DFT results

Formula; Space group; Functional; Remark; Result; observed
orthorhombic AlLa; Cmcm; r²SCANh; -; "lattice parameter a 9.452 Å; lattice parameter b 7.809 Å; unit-cell parameter c 5.757 Å"; -
hexagonal AlSc2; P6_3/mmc; HSEsol; -; mean atomic volume 20.8 Å3/atom; -
hexagonal Co3LuB2; P6/mmm; DFT (PBEsol); -; "longitudinal sound velocity 6.50 km s⁻¹; transverse speed of sound 3.75 km s⁻¹; Debye temperature 569 K"; Debye temperature = 476 K (calorimetric, specific heat)
hcp Os; -; optB86b-vdW; -; "longitudinal sound velocity 5.88 km s⁻¹; transverse speed of sound 3.47 km s⁻¹; Debye temperature 473 K"; longitudinal speed of sound = 5750 m/s (polycrystal, 293 K), transverse speed of sound = 3340 m/s, or 3.34 km/s (hcp), Debye temperature = 500 K (low-temperature value)
wurtzite CuH; -; DFT (PBEsol); -; bulk modulus B 128 GPa; bulk modulus = 72.5 GPa (298 K, DAC XRD compression)
EuMnO3; Pnma; r²SCAN+rVV10; -; magnetic moment per atom 0.57 Bohr magnetons per atom; -
argyrodite-type Ag7AsS6; -; optB88-vdW; -; lattice parameter a 10.561 Å; a = 10.475 Å (diffraction)
geversite (PtSb2); -; revPBE+D3; -; mean atomic volume 22.2 Å3/atom; volume = 22.28 Å³/atom (diffraction)
chalcopyrite CdSiAs2; -; DFT (LDA); -; clamped-ion dielectric permittivity ε(∞) 13.7; electronic permittivity = 11.6 (in the basal plane)
olivine FeLiPO4; -; HSEsol; -; calculated minimum direct band gap 3.99 eV; -
cubic Sc2O3; Ia-3; B3LYP; -; lattice parameter a 9.895 Å; a = 9.845 Å (cubic)
monoclinic Pb2KCl5; P2_1/c; revTPSS; "it relaxed far from the starting structure; without LO-TO splitting"; top zone-centre optical mode 210 cm^-1; -
green phase CuGd2BaO5; -; HSEsol; -; calculated minimum direct band gap 3.67 eV; -
pseudowollastonite-type SrSiO3; -; B3LYP; -; calculated minimum direct band gap 6.71 eV; -
rhodochrosite (MnCO3); R-3c; r²SCAN+D4; -; local spin moment on Mn 4.25 μB; ordered moment = 5 μB (calcite, for Mn)
Cd2Re2O7; Fd-3m; revPBE+D3; -; local spin moment on Re 0.00 μB; -